First-principles data

- MgAlBO4 (Pnma): a hybrid's calculation of manganese's light (HSE06 ΔSCF on r²SCAN+U's structure, scaled to measurement) emission energy E_em of Mn²⁺ 1.84 eV
- YRb3TeO6 (R-3c): HSE06 calculated bandgap energy 4.0 eV
- In3Pt6Ca13Ba2 (C2/m): r2SCAN mass density 5.50 g/cc, decomposition energy ΔE_d (compound minus competing phases) 20 meV/atom, atomisation energy per atom 3.78 eV atom⁻¹, electronic DOS g(E_F) 0.39 per eV per atom
- In2V3Cl8 (P63/mmc): r²SCAN+rVV10 (remark: the magnetic order is undecided) ferromagnetic stabilization energy relative to the lowest competing magnetic order -38 meV per magnetic atom
- hexagonal Al4SiC4: a fit to the RPA's screening (on r²SCAN's bands) inverse screening radius 1.34 Å⁻¹
- NdTlSe2 (R-3m): r2SCAN average volume per atom 31 A^3/atom
- Ca6MgCu5PbP5 (Amm2), no spin: r²SCANh ΔE_f -0.9 eV atom⁻¹
- Bi4Sn3Th8Sr4Sb5 (P63mc): r²SCAN+rVV10 ΔE_f -0.9 eV atom⁻¹
- potassium zirconate (Pnma): HSE06 calculated bandgap energy 5.3 eV
- Zr3Au4Sn4 (P-43m): r2SCAN shear modulus μ 41 GPa, Young modulus 109 GPa
- Y2RbAsTe2 (P63/mmc): HSE06 calculated minimum vertical gap between the valence and conduction bands 2.03 eV, bandgap calculated with spin–orbit coupling (SOC) 0.62 eV
- α-PbO2-type titanium dioxide: HSE06 ΔE_f -3.2 eV atom⁻¹ [measured: TiO2 (phase not stated): formation enthalpy = -944.7 kJ/mol (298 K)]
- Nb2PSe2 (P63/mmc): r2SCAN calculated bandgap energy 0.0 eV
- Bi2LiNaSe4 (R-3m): r²SCAN+rVV10 shear modulus μ 25 GPa, Young modulus 62 GPa
- MnLa3Si5 (P-62c): r2SCAN shear modulus μ 60 GPa, Young modulus 145 GPa
- NaMn2V2P3O12 (C2/c): r²SCAN+U maximum atomic magnetic moment μ_max 4.30 μ_B, saturation magnetic polarisation J_s 0.00 T, ferromagnetic stabilization energy relative to the lowest competing magnetic order -32 meV per magnetic atom